Calculated properties

Within r²SCAN, LiMgYAg in I-4m2 (m/n superlattice, m = 3, n = 3) is found to have a volume per atom of 21.8 Å^3/atom.
CoPt2Al2 in Imm2 was studied in PET-OMat-S (machine-learned potential), where its volume per atom equals 14.1 Å^3/atom.
NbVSe4 in R3m (m/n superlattice, m = 2, n = 2) was studied in rev-vdW-DF2, where its volume per atom equals 20.6 Å^3/atom.
Within r²SCAN, Gd2MoO2 in I4/mmm is found to have a volume per atom of 19.7 Å^3/atom.
Zn2HfSnO6 in R3 (2 + 2 superlattice) was studied in SevenNet-0+D3(BJ) (machine-learned potential), where its volume per atom equals 11.6 Å^3/atom.
CaRhGeN in P4/nmm was studied in PET-OMat-S (machine-learned potential), where its volume per atom equals 17.0 Å^3/atom.
MgCdSc4O2 in R-3m (m/n superlattice, m = 1, n = 1) was studied in r²SCAN, where its volume per atom equals 16.9 Å^3/atom.
Experimentally, InVO4 (Cmcm) has a volume of 13.53 Å³/atom (diffraction). Within PET-OMAD-S (machine-learned potential), CrVO4-type indium vanadate is found to have a volume per atom of 13.6 Å^3/atom.
PdNiGe in P4/nmm was studied in GGA-PBEsol, where its volume per atom equals 13.3 Å^3/atom.
In experiments on CdSe (P63mc), the volume is 28.05 Å³/atom (diffraction). rock-salt cadmium selenide was studied in DFT-LDA, where its volume per atom equals 21.5 Å^3/atom.
Within GGA-PBEsol, BaSr3In4As2P2 in Cm (m/n superlattice, m = 2, n = 2) is found to have a volume per atom of 29.5 Å^3/atom.
Within r²SCAN, CsRbCu2SSe in Cm (2 + 2 superlattice) is found to have a volume per atom of 33.4 Å^3/atom.
Experiment gives FePt3 (Pm-3m) a volume of 14.42 Å³/atom (diffraction). L12 FePt3 in Pm-3m was studied in GGA-PBEsol (remark: not the ground state), where its volume per atom equals 14.3 Å^3/atom.
MoPtPd in Imm2 was studied in EAM (force field), where its volume per atom equals 15.5 Å^3/atom.
Within BLYP, MoWAl10 in P321 (2 + 2 superlattice) is found to have a volume per atom of 16.0 Å^3/atom.
Ca2MgH6 in P-3m1 was studied in r²SCAN, where its volume per atom equals 10.3 Å^3/atom.